First-principles data

tetragonal RhNiAl2 (space group P4/mmm) was studied in DFT-r2SCAN, where its density of states within about 0.2 eV of the Fermi level equals 0.406 states/eV per atom and its mean Fermi velocity equals 4.877 10⁵ m/s. Within DFT-r2SCAN, Ru2Rh (space group Cmcm) (-1.6% uniaxial strain along [100]) is found to have a density of states within about 0.2 eV of the Fermi level of 0.839 states/eV per atom, an energy relative to the unstrained cell of 5.571 meV/atom and a uniaxial stress, positive in tension of -8.156 GPa. Within TPSS, trigonal AgInSn (space group P3m1) is found to have a density of states within about 0.2 eV of the Fermi level of 0.437 states/eV per atom and a mean Fermi velocity of 9.711 10⁵ m/s. Within PBE+D3(BJ), hexagonal NbMoSe2Te2 (space group P-6m2) (remark: doubtful: the average over energy may be far from the value at the Fermi level itself, and can even change the other way) is found to have a density of states within about 0.2 eV of the Fermi level of 0.815 states/eV per atom. Within vdW-DF-cx, monoclinic HfPtTe4 (space group P2/m) is found to have a density of states within about 0.2 eV of the Fermi level of 0.371 states/eV per atom. cubic ordered Si0.5Sn0.5 (space group Fm-3m) was studied in DFT-PBE, where its density of states within about 0.2 eV of the Fermi level equals 0.546 states/eV per atom, its mean Fermi velocity equals 12.64 10⁵ m/s and its energy relative to the C222 structure equals 34.02 meV/atom. cubic holmium arsenide (space group Fm-3m) was studied in MS2 (remark: doubtful: the cell isn't fully relaxed), where its density of states within about 0.2 eV of the Fermi level equals 2.440 states/eV per atom, its mean Fermi velocity equals 1.280 10⁵ m/s, its spin polarisation near the Fermi level equals -89.48 % and its largest spin moment on one atom equals 3.632 μB. Within optB86b-vdW, tetragonal NbZrN2 (space group P4/mmm) (remark: doubtful: the k-mesh, or the interpolation on it, may be too coarse) is found to have a density of states within about 0.2 eV of the Fermi level of 0.453 states/eV per atom and a mean Fermi velocity of 8.047 10⁵ m/s. Within DFT-PBEsol, tetragonal PtCoB2 (space group I-4m2) is found to have a density of states within about 0.2 eV of the Fermi level of 0.273 states/eV per atom. RuIrNiSi6 (space group Imm2) was studied in RPBE, where its density of states within about 0.2 eV of the Fermi level equals 0.361 states/eV per atom. Within r2SCAN+D3(BJ), rhombohedral In3Ga2N2As3 (space group R3m) is found to have a density of states within about 0.2 eV of the Fermi level of 0.140 states/eV per atom. Within DFT-PBE, hexagonal Au2AgSn (space group P-6m2) (+2% biaxial strain in the (0001) plane, other dimensions held) is found to have a density of states within about 0.2 eV of the Fermi level of 0.512 states/eV per atom. TiMoRuCo (space group Pmmm) was studied in DFT-PBE, where its density of states within about 0.2 eV of the Fermi level equals 1.312 states/eV per atom and its mean Fermi velocity equals 3.509 10⁵ m/s. ZnSiP2 (space group P4/mmm) was studied in DFT-r2SCAN, where its density of states within about 0.2 eV of the Fermi level equals 0.383 states/eV per atom. trigonal Ge3C (space group P3m1) (-0.8% uniaxial strain along [11-20]) was studied in DFT-PBEsol, where its density of states within about 0.2 eV of the Fermi level equals 0.167 states/eV per atom, its energy relative to the unstrained cell equals 0.439 meV/atom and its uniaxial stress, positive in tension equals -0.875 GPa. Re2Cr (space group P-3m1) (+2.4% biaxial strain in the (10-10) plane) was studied in DFT-PBEsol, where its density of states within about 0.2 eV of the Fermi level equals 1.109 states/eV per atom, its energy relative to the unstrained cell equals 25.78 meV/atom and its mean in-plane stress, positive in tension equals 11.45 GPa. Within BLYP, tetragonal BaAl4 (space group I4/mmm) (-0.75% uniaxial strain along [001]) is found to have a density of states within about 0.2 eV of the Fermi level of 0.295 states/eV per atom, an energy relative to the unstrained cell of 0.361 meV/atom and a uniaxial stress, positive in tension of -0.589 GPa. Within PBE+rVV10L, orthorhombic RuCuGa4 (space group Pmmm) (+0.75% biaxial strain in the (001) plane) is found to have a density of states within about 0.2 eV of the Fermi level of 0.357 states/eV per atom. monoclinic CoNi2Pt (space group P2/m) was studied in DFT-r2SCAN, where its density of states within about 0.2 eV of the Fermi level equals 0.860 states/eV per atom, its mean Fermi velocity equals 3.256 10⁵ m/s, its spin polarisation near the Fermi level equals -64.46 % and its largest spin moment on one atom equals 1.982 μB. trigonal GaAl2Bi3 (space group P3m1) was studied in revPBE (remark: doubtful), where its density of states within about 0.2 eV of the Fermi level equals 0.020 states/eV per atom. Within DFT-PBEsol, an atomically thin sheet of Ge2P2Te (remark: doubtful) is found to have a density of states within about 0.2 eV of the Fermi level of 0.361 states/eV per atom. PtSn4 (space group Ccce) (+1% biaxial strain in the (001) plane) was studied in rev-vdW-DF2, where its density of states within about 0.2 eV of the Fermi level equals 0.366 states/eV per atom and its mean in-plane stress, positive in tension equals 1.128 GPa. orthorhombic Pt2GaSb (space group Pmn2_1) (+1.2% biaxial strain in the (001) plane) was studied in DFT-PBEsol, where its density of states within about 0.2 eV of the Fermi level equals 0.263 states/eV per atom, its energy relative to the unstrained cell equals 2.873 meV/atom and its mean in-plane stress, positive in tension equals 2.174 GPa. cubic AuBi2 (space group Fm-3m) was studied in DFT-r2SCAN, where its density of states within about 0.2 eV of the Fermi level equals 0.258 states/eV per atom, its mean Fermi velocity equals 13.23 10⁵ m/s, its elastic constant C11 equals 94.23 GPa, its elastic constant C12 equals 60.64 GPa and its elastic constant C44 equals 0.08 GPa. gamma-nickel was studied in DFT-PBE, where its density of states within about 0.2 eV of the Fermi level equals 1.597 states/eV per atom, its mean Fermi velocity equals 2.938 10⁵ m/s, its spin polarisation near the Fermi level equals -78.93 %, its largest spin moment on one atom equals 0.653 μB, its Drude plasma energy (mean over directions) equals 7.234 eV and its resistivity times mean free path, ρλ (mean over directions) equals 3.992 10⁻¹⁶ Ω m². Measurements on it find an ordered moment of 0.6 μB (for Ni, reduced to saturation at 0 K) and a plasma energy of 4.88 eV (Drude fit by eye to infrared optical constants). Measurements on Ni (Fm-3m) find a product of resistivity and mean free path of 18.3 10⁻¹⁶ Ω m² (film, 295 K, by Fuchs' model, Fuchs-Sondheimer fit of resistivity against thickness). Within DFT-PBEsol, InBTeF4 (space group F-43m) (on the lattice of InBSeF4) is found to have a density of states within about 0.2 eV of the Fermi level of 0.053 states/eV per atom. tetragonal Ca2NbSnO6 (space group I4/m) was studied in TPSS, where its density of states within about 0.2 eV of the Fermi level equals 0.728 states/eV per atom. hexagonal ordered W0.5Mo0.5PCl (space group P-6m2) (at 1.5 GPa) was studied in DFT-PBE, where its density of states within about 0.2 eV of the Fermi level equals 0.669 states/eV per atom. hexagonal HfMoS4 (space group P-6m2) was studied in PBE+D3(BJ) (remark: doubtful), where its density of states within about 0.2 eV of the Fermi level equals 0.138 states/eV per atom. Au3Ag2In2Sn3 (space group Pm) was studied in optB88-vdW, where its density of states within about 0.2 eV of the Fermi level equals 0.393 states/eV per atom. orthorhombic Nb2CSi (space group Pmmn) (at 16 GPa) was studied in DFT-r2SCAN, where its density of states within about 0.2 eV of the Fermi level equals 0.480 states/eV per atom. Within rSCAN, orthorhombic GeRuSe4 (space group Cmmm) (at 1 GPa) is found to have a density of states within about 0.2 eV of the Fermi level of 0.730 states/eV per atom.